DFT results

DFT-r2SCAN run on Fe8Co2Ga [R3m] finished: largest local moment = 2.99 Bohr magnetons, magnetisation μ0M = 2.25 T, unsigned degree of spin polarisation at EF = 23 %, energy of the lowest non-ferromagnetic order relative to the ferromagnetic state = 39 meV per magnetic atom
r²SCAN+U run on NdCrO3 [Pnma] (remark: 4f moments left out) finished: largest local moment = 2.38 Bohr magnetons, magnetisation μ0M = 0.00 T, energy of the lowest non-ferromagnetic order relative to the ferromagnetic state = -46 meV per magnetic atom; vs experiment: ordered moment = 2.55 μB (for Cr, 4.2 K)
r²SCAN+rVV10 run on Zr3Zn3O [Fd-3m] finished: largest local moment = 0.04 Bohr magnetons, magnetisation μ0M = 0.03 T, unsigned degree of spin polarisation at EF = 8 %
DFT-r2SCAN run on Fe4AlGe [C2/m] finished: largest local moment = 2.62 Bohr magnetons, magnetisation μ0M = 1.57 T, unsigned degree of spin polarisation at EF = 30 %, energy of the lowest non-ferromagnetic order relative to the ferromagnetic state = 88 meV per magnetic atom
revTPSS run on MgCoNi [Imma] (remark: the magnetic order is undecided) finished: largest local moment = 1.55 Bohr magnetons, magnetisation μ0M = 0.56 T, unsigned degree of spin polarisation at EF = 47 %, energy of the lowest non-ferromagnetic order relative to the ferromagnetic state = 1 meV per magnetic atom
DFT-r2SCAN run on PrCoGe2 [Cmcm] (remark: 4f moments left out) finished: largest local moment = 0.86 Bohr magnetons, magnetisation μ0M = 0.00 T, unsigned degree of spin polarisation at EF = 0.00 %, energy of the lowest non-ferromagnetic order relative to the ferromagnetic state = -12 meV per magnetic atom
DFT-r2SCAN run on MgCoZn [Imma] (remark: the magnetic order is undecided) finished: largest local moment = 1.40 Bohr magnetons, magnetisation μ0M = 0.30 T, unsigned degree of spin polarisation at EF = 15 %, energy of the lowest non-ferromagnetic order relative to the ferromagnetic state = -1 meV per magnetic atom
r²SCAN+U run on CrAsO4 [Pnma] (remark: the magnetic order is undecided) finished: largest local moment = 2.41 Bohr magnetons, magnetisation μ0M = 0.52 T, energy of the lowest non-ferromagnetic order relative to the ferromagnetic state = 0.0 meV per magnetic atom
r²SCAN+U run on Mg2MnWO6 [R3] finished: largest local moment = 4.09 Bohr magnetons, magnetisation μ0M = 0.00 T, energy of the lowest non-ferromagnetic order relative to the ferromagnetic state = -3 meV per magnetic atom
DFT-r2SCAN run on Li2Ba2In [C2/c] (remark: the magnetic order is undecided) finished: largest local moment = 0.08 Bohr magnetons, magnetisation μ0M = 0.06 T, unsigned degree of spin polarisation at EF = 29 %
DFT-r2SCAN run on CuCd4Se5 [I-4m2] (remark: the magnetic order is undecided) finished: largest local moment = 0.32 Bohr magnetons, magnetisation μ0M = 0.00 T, unsigned degree of spin polarisation at EF = 0.00 %, energy of the lowest non-ferromagnetic order relative to the ferromagnetic state = -1 meV per magnetic atom
DFT-r2SCAN run on CaIrO3 [Cmcm] (remark: the magnetic order is undecided) finished: largest local moment = 0.41 Bohr magnetons, magnetisation μ0M = 0.00 T, unsigned degree of spin polarisation at EF = 0.00 %, energy of the lowest non-ferromagnetic order relative to the ferromagnetic state = -2 meV per magnetic atom; vs experiment: saturation moment per atom = 0.008 μB (polycrystal, 5 K, SQUID magnetometry)
r²SCAN+U run on SrCo2(AsO4)2 [P-3] finished: largest local moment = 2.49 Bohr magnetons, magnetisation μ0M = 0.00 T, energy of the lowest non-ferromagnetic order relative to the ferromagnetic state = -1 meV per magnetic atom
r²SCAN+U run on CaLaMnSbO6 [Pc] finished: largest local moment = 4.20 Bohr magnetons, magnetisation μ0M = 0.00 T, energy of the lowest non-ferromagnetic order relative to the ferromagnetic state = -11 meV per magnetic atom
DFT-r2SCAN run on Fe8Al2Si [R-3m] finished: largest local moment = 2.65 Bohr magnetons, magnetisation μ0M = 1.68 T, unsigned degree of spin polarisation at EF = 42 %, energy of the lowest non-ferromagnetic order relative to the ferromagnetic state = 28 meV per magnetic atom
DFT-r2SCAN run on Y3CrO6 [R-3] (remark: the magnetic order is undecided) finished: largest local moment = 2.49 Bohr magnetons, magnetisation μ0M = 0.00 T, energy of the lowest non-ferromagnetic order relative to the ferromagnetic state = 0.0 meV per magnetic atom
r²SCAN+U run on GdCuW2O8 [P-1] (remark: the magnetic order is undecided) finished: largest local moment = 6.86 Bohr magnetons, magnetisation μ0M = 0.54 T, energy of the lowest non-ferromagnetic order relative to the ferromagnetic state = 0.0 meV per magnetic atom
r²SCAN+rVV10 run on Ti5Bi [Cmmm] finished: largest local moment = 1.21 Bohr magnetons, magnetisation μ0M = 0.00 T, unsigned degree of spin polarisation at EF = 0.00 %, energy of the lowest non-ferromagnetic order relative to the ferromagnetic state = -48 meV per magnetic atom
r²SCAN+U run on LiV4O5F7 [P1] (remark: the magnetic order is undecided) finished: largest local moment = 0.81 Bohr magnetons, magnetisation μ0M = 0.24 T, energy of the lowest non-ferromagnetic order relative to the ferromagnetic state = 1 meV per magnetic atom
r²SCAN+U run on MgV4O10 [Amm2] finished: largest local moment = 0.70 Bohr magnetons, magnetisation μ0M = 0.00 T, energy of the lowest non-ferromagnetic order relative to the ferromagnetic state = -7 meV per magnetic atom
DFT-r2SCAN run on MnFeGe [P-3m1] finished: largest local moment = 3.74 Bohr magnetons, magnetisation μ0M = 0.50 T, unsigned degree of spin polarisation at EF = 23 %, energy of the lowest non-ferromagnetic order relative to the ferromagnetic state = -26 meV per magnetic atom
DFT-r2SCAN run on CrNi9Al2 [P4/mmm] finished: largest local moment = 2.27 Bohr magnetons, magnetisation μ0M = 0.02 T, unsigned degree of spin polarisation at EF = 81 %, energy of the lowest non-ferromagnetic order relative to the ferromagnetic state = 28 meV per magnetic atom
r²SCAN+U run on Ti2VO5 [Cmcm] finished: largest local moment = 1.80 Bohr magnetons, magnetisation μ0M = 0.38 T, unsigned degree of spin polarisation at EF = 100 %, energy of the lowest non-ferromagnetic order relative to the ferromagnetic state = 26 meV per magnetic atom
DFT-r2SCAN run on Ti2VIn [P4/mmm] finished: largest local moment = 1.53 Bohr magnetons, magnetisation μ0M = 0.00 T, unsigned degree of spin polarisation at EF = 0.00 %, energy of the lowest non-ferromagnetic order relative to the ferromagnetic state = -21 meV per magnetic atom